Simulation summary

| crystal | space group | system | functional | vacuum work function [eV] | lab value |
|---|---|---|---|---|---|
| Ta<sub>2</sub>WRe(110) surface | Fm-3m, No. 225 | - | r2SCAN | 4.73 | - |
| TiWTc<sub>2</sub>(221) surface | Fm-3m, No. 225 | - | r2SCAN | 4.07 | - |
| L21 Co<sub>2</sub>NbGa(211) surface | - | - | r2SCAN | 3.95 | - |
| LiNdBi | Pnma | (112) surface | r2SCAN+rVV10 | 3.32 | - |
| Nb<sub>4</sub>SiC<sub>2</sub>(10-10) surface | P6<sub>3</sub>/mmc, No. 194 | - | r2SCAN | 3.96 | - |
| MgPtAl<sub>2</sub>(112) surface | Cmcm, No. 63 | - | r2SCAN | 4.20 | - |
| Sc<sub>2</sub>S(110) surface | P4/nmm, No. 129 | - | r2SCAN+rVV10 | 3.21 | - |
| bcc V(110) surface | - | - | r2SCAN+rVV10 | 4.97 | V (Im-3m): work function = 4.44 eV (contact potential) |
| YCo<sub>2</sub>Si<sub>2</sub>(001) surface | I4/mmm, No. 139 | spin polarisation off | r2SCAN | 2.71 | - |
| 2H-TaS<sub>2</sub>(0001) surface | - | - | r2SCAN+D4 | 6.08 | TaS2 (P63/mmc): work function = 5.6 eV |
| Sc<sub>4</sub>AgAlSi<sub>4</sub>(120) surface | P4/m, No. 83 | - | r2SCAN | 3.60 | - |
| LiScSb | P4/nmm | (001) surface | r2SCAN+rVV10 | 3.13 | - |
| YNi<sub>2</sub>Ge<sub>3</sub>(112) surface | I4/mmm, No. 139 | spin polarisation off | r2SCAN | 4.07 | - |
| Nb3Mo | Pm-3n | (221) surface | r2SCAN | 3.80 | - |
| Ta<sub>2</sub>V<sub>3</sub>Os(21-31) surface | R-3m, No. 166 | - | r2SCAN | 3.89 | - |
| cementite-type Pd<sub>3</sub>P(010) surface | - | - | r2SCAN | 4.46 | - |
| Sc2Au2Sn | P4/mbm | (211) surface | r2SCAN+rVV10 | 4.08 | - |
| NiCu<sub>4</sub>Al<sub>5</sub>(51-1) surface | C2/m, No. 12 | spin polarisation off | r2SCAN | 4.67 | - |
| Zr<sub>5</sub>Sb<sub>3</sub>S(10-11) surface | P6<sub>3</sub>/mcm, No. 193 | - | r2SCAN | 3.74 | - |
| Zr4N5 | C2/m | (001) surface | r2SCAN | 3.36 | - |
| Hf<sub>3</sub>Be<sub>2</sub>B<sub>4</sub>(40-1) surface | C2/m, No. 12 | - | r2SCAN | 4.24 | - |
| Zr<sub>4</sub>SiC<sub>2</sub>(130) surface | Cmcm, No. 63 | - | r2SCAN+rVV10 | 3.87 | - |
| ZrTi<sub>2</sub>Ge(111) surface | P4<sub>2</sub>/n, No. 86 | - | r2SCAN | 3.60 | - |
| Ti2WSi2 | P4/mbm | (111) surface | r2SCAN | 4.42 | - |